First-principles data

crystal & symmetry & system & lab value & theory & remark & result \\
\hline
Cu5Ga & Cmmm & - & - & MACE-MPA-0 (machine-learned potential) & - & bulk modulus 124 GPa \\
CsKTe & F-43m & - & - & r2SCAN & - & static dielectric constant 6.2 \\
LaCoSn5 & P4/mmm & - & - & PBEsol+SOC & - & density of states within about 0.2 eV of the Fermi level 0.588 states/eV per atom \\
NbS2 & R-3m & -1% (0001) biaxial strain & - & rVV10 & - & density of states within about 0.2 eV of the Fermi level 0.621 states/eV per atom; mean Fermi velocity 4.208 10⁵ m/s; energy relative to the unstrained cell 2.087 meV/atom; mean in-plane stress, positive in tension -1.706 GPa \\
Ag2CdSiSe4 & I-42m & -0.5% uniaxial strain along [001] & - & PBEsol & without LO-TO splitting & highest zone-center phonon 398 cm⁻¹ \\
hexagonal Ta2N & P-31m & - & formation enthalpy = -270.7 kJ/mol, or -0.9352 eV/atom (298.15 K, combustion bomb calorimetry) & LDA & - & formation energy -1.20 eV per atom \\
Fr2CuAgO4 & Amm2 & - & - & PBEsol & - & lowest optical phonon at the zone centre (negative if imaginary) 42.70 cm⁻¹ \\
Re7Os & P-6m2 & - & - & PET-OMAD-S (machine-learned potential) & - & bulk modulus 337 GPa \\
HfZrMoRh & F-43m & - & - & r2SCAN & without LO-TO splitting & highest zone-center phonon 193 cm⁻¹ \\
Co3Si & Pm-3m & - & - & LDA & without LO-TO splitting & highest zone-center phonon 358 cm⁻¹ \\
BaSrCa2Sb2O & I4mm & -3.6% (001) biaxial strain, out-of-plane dimension fixed & - & SevenNet-0 (machine-learned potential) & - & energy relative to the unstrained cell 24.58 meV/atom; mean in-plane stress, positive in tension -4.025 GPa \\
Pb4CdS5 & I4 & - & - & optB86b-vdW & doubtful: it includes the strain energy of another functional's geometry & formation energy -0.66 eV per atom \\
HgZn5Te6 & P3m1 & - & - & r²SCAN+rVV10 & doubtful: it includes the strain energy of another functional's geometry & formation energy -0.45 eV per atom \\
AuAgIn & P4/nmm & - & - & PBEsol & without LO-TO splitting & highest zone-center phonon 144 cm⁻¹ \\
La4InAgS8 & F-43m & - & - & LDA & doubtful: it includes the strain energy of another functional's geometry & formation energy -1.60 eV per atom \\
NaCuGaBO4 & I-4 & - & - & r2SCAN & - & density 4.779 g/cm³; mean distance to the nearest neighbour 1.714 Å; lattice constant a 4.769 Å; lattice constant c 7.060 Å; mean distance from the Na site to its 4 nearest neighbours 2.315 Å \\
TeS2 & R-3m & uniaxial [11-20] strain of +3.6%, laterally clamped & - & LDA & - & calculated band gap 0.00 eV \\
WMoSi2C4 & P3m1 & - & - & PET-OMat-S (machine-learned potential) & - & shear modulus (Hill average) 71.44 GPa; Young's modulus (Hill average) 192.8 GPa; elastic constant C11 335.1 GPa; elastic constant C12 120.5 GPa; elastic constant C13 145.7 GPa; elastic constant C33 458.3 GPa \\
GaAl5P5As & Cm & +2% (001) biaxial strain & - & PET-OMAD-S (machine-learned potential) & - & volume 21.4 Å³ per atom \\
MgZrRu4 & F-43m & +3% (001) biaxial strain, out-of-plane dimension fixed & - & PET-OMAD-S (machine-learned potential) & without LO-TO splitting & highest zone-center phonon 266 cm⁻¹ \\
In4BiSb3 & P-43m & - & - & r2SCAN & - & density 5.950 g/cm³; mean distance to the nearest neighbour 2.855 Å; lattice constant a 6.607 Å; mean distance from Sb to its 4 nearest neighbours 2.849 Å; mean distance from Bi to its 4 nearest neighbours 2.898 Å \\
V3Cu2 & I4/mmm & at a pressure of 9 GPa & - & HSE06 & - & lowest optical phonon at the zone centre (negative if imaginary) 133.2 cm⁻¹ \\
rock-salt BaO & Fm-3m & +1.2% biaxial strain in the (001) plane & unstrained BaO (Fm-3m): electronic permittivity = 4 (square of refractive index), refractive index = 1.98 (at 589.3 nm, 293 K) & LDA & - & lowest optical phonon at the zone centre (negative if imaginary) 65.51 cm⁻¹; mean electronic relative permittivity 4.293; long-wavelength refractive index (mean over directions) 2.072; birefringence (extraordinary less ordinary index) 0.013 \\
WV3C4 & Amm2 & - & - & r²SCAN+SOC & - & formation energy 0.06 eV per atom \\
GaAl2As2P & Cm & - & - & r2SCAN & without LO-TO splitting & highest zone-center phonon 420 cm⁻¹ \\
Y3CuSnS7 & P63 & - & - & HSE06 & - & lowest optical phonon at the zone centre (negative if imaginary) 45.88 cm⁻¹ \\
Cs2KRbAgAuP2 & P1 & - & - & B1WC & - & calculated band gap 1.74 eV \\
NaAgYInI6 & R3 & +1% biaxial strain in the (0001) plane & - & HSE06 & - & strain normal to the (0001) plane -1.090 % \\
PdMn7 & Fm-3m & - & - & HSE06 & doubtful & bulk modulus 54 GPa \\
Ba3Sr3P3ICl2 & Cm & -2.4% (001) biaxial strain & - & PET-OMat-S (machine-learned potential) & without LO-TO splitting & highest zone-center phonon 250 cm⁻¹ \\
Ti5Ir & Cmmm & - & - & HISS & - & density of states within about 0.2 eV of the Fermi level 0.750 states/eV per atom \\
3R-CuGaO2 & - & +1% (10-10) biaxial strain & unstrained CuGaO2 (rhombohedral delafossite, R-3m): highest zone-centre phonon = 729 cm⁻¹ (Raman spectroscopy) & PET-OMat-S+D3(BJ) (machine-learned potential) & without LO-TO splitting & highest zone-center phonon 675 cm⁻¹ \\